Compound & Symmetry & Case & Theory & Remark & Result & experiment \\
\hline
orthorhombic Ba₃ZrTi₂O₉ (barium zirconium titanium oxide) & Amm2, #38 & biaxially strained by -1% in the (001) plane & r2SCAN+D3(BJ)-ATM & - & electron effective mass m* 0.69 m0 & - \\
monoclinic GeSi₂ & Cm, #8 & uniaxially strained by -1% along [100] & GFN1-xTB (tight binding) & - & cell volume per atom 22.7 Å³/atom & - \\
Ni6MgAlC2 & P4/mmm & - & PBEsol & - & theoretical E_g 0.00 eV & - \\
ZnSO4 & F-43m & - & PBE & doubtful & directional harmonic mean hole mass ⟨1/m_h*⟩⁻¹ 5.634 m0 & - \\
hexagonal Ti₃C₂ (titanium carbide) & P6₃/mmc, #194 & at 8 gigapascals & r2SCAN & doubtful & near-Fermi-level density of states (DOS, window half-width ≈ 0.2 eV) 0.267 states/eV per atom & - \\
RuRh2Ni3Al6 & Pmm2 & - & AM05 & - & cell volume per atom 12.5 Å³/atom & - \\
trigonal GaYN₂ (gallium yttrium nitride) & P3m1, #156 & - & r2SCAN & - & cell volume per atom 14.9 Å³/atom & - \\
cubic ZnO (zinc monoxide) & F4̄3m, #216 & at 3 gigapascals & GW (G0W0 from PBE) & - & theoretical E_g 1.72 eV & ZnO (zinc blende, F-43m) at ambient pressure: band gap 3.27 eV \\
BiSbTe3 & R3m & - & PBE+D4 & - & formation energy -0.17 eV atom⁻¹ & - \\
orthorhombic AlTaO₄ (aluminum orthotantalate) & Cmc2₁, #36 & biaxially strained by -0.75% in the (001) plane & PET-OMat-S (machine-learned potential) & - & elastic strain energy 1.165 meV per atom; average in-plane stress (σ_xx + σ_yy)/2 (tensile > 0) -2.132 GPa & - \\
SiGe & Cm & - & HSE06 & - & theoretical lowest direct bandgap 1.343 eV & - \\
trigonal HgZnSe₂ (mercury zinc selenide) & P3m1, #156 & - & SevenNet-l3i5 (machine-learned potential) & without LO-TO splitting & highest-frequency Γ mode without LO–TO splitting 186 cm^-1 & - \\
orthorhombic CdSn₃O₄ (cadmium tin oxide) & Pmm2, #25 & - & r2SCAN+D3(BJ) & - & unit-cell parameter a 3.759 Å; b 7.688 Å; cell length c 4.652 Å; volumetric mass density 6.578 g cm⁻³; mean NN distance 2.172 Å; minimum distance from Cd to its nearest neighbors 2.216 Å & - \\
L10 NiZn & P4/mmm & +0.5% uniaxial strain along [110] & WC & - & cell volume per atom 11.5 Å³/atom & unstrained NiZn (P4/mmm): volume 12.19 Å³/atom (diffraction) \\
trigonal Ru-Ni-Cu-Al compound RuNi₃Cu₂Al₄ & P3m1, #156 & - & PET-OMat-S (machine-learned potential) & - & cell volume per atom 13.9 Å³/atom & - \\
CsCl-type NiMn & - & - & r2SCAN & - & near-Fermi-level density of states (DOS, window half-width ≈ 0.2 eV) 0.511 states/eV per atom; ⟨v_F⟩ 4.174 10⁵ m/s; DOS spin polarization near E_F -37.36 %; highest spin moment of any atom 3.852 Bohr magnetons & - \\
cubic Sc₃BPb & Pm3̄m, #221 & - & MS2 & - & near-Fermi-level density of states (DOS, window half-width ≈ 0.2 eV) 0.230 states/eV per atom & - \\
trigonal VSn₂S₄Se₂ & P3m1, #156 & - & PBEsol & doubtful: it includes the strain energy of another functional's geometry & formation energy -0.46 eV atom⁻¹ & - \\
Zn2SnSiO6 & R3 & +0.8% biaxial strain in the (0001) plane & PET-OMAD-S (machine-learned potential) & - & cell volume per atom 10.3 Å³/atom & - \\
hexagonal Lu₂GaP₃ (lutetium gallium phosphide) & P6̄m2, #187 & - & LDA & - & theoretical E_g 0.00 eV & - \\
orthorhombic MnVS₄ (manganese vanadium sulfide) & Cmmm, #65 & - & MACE-MPA-0 (machine-learned potential) & - & wavenumber of the lowest-lying optical phonon at the Brillouin zone centre (negative if imaginary) 39.28 cm^-1 & - \\
trigonal Mg₂Hg₃Zn₃S₈ (magnesium mercury zinc sulfide) & P3m1, #156 & biaxially strained by +1% in the (0001) plane & HSE06@PBE & - & theoretical E_g 1.30 eV & - \\
tetragonal BaPb₃Al₂Ta₂O₁₂ & I4mm, #107 & - & PW91 & - & theoretical E_g 1.67 eV & - \\
tetragonal Ca₂ZrTiO₆ (calcium zirconium titanium oxide) & P4mm, #99 & - & PBE & - & formation energy -3.17 eV atom⁻¹ & - \\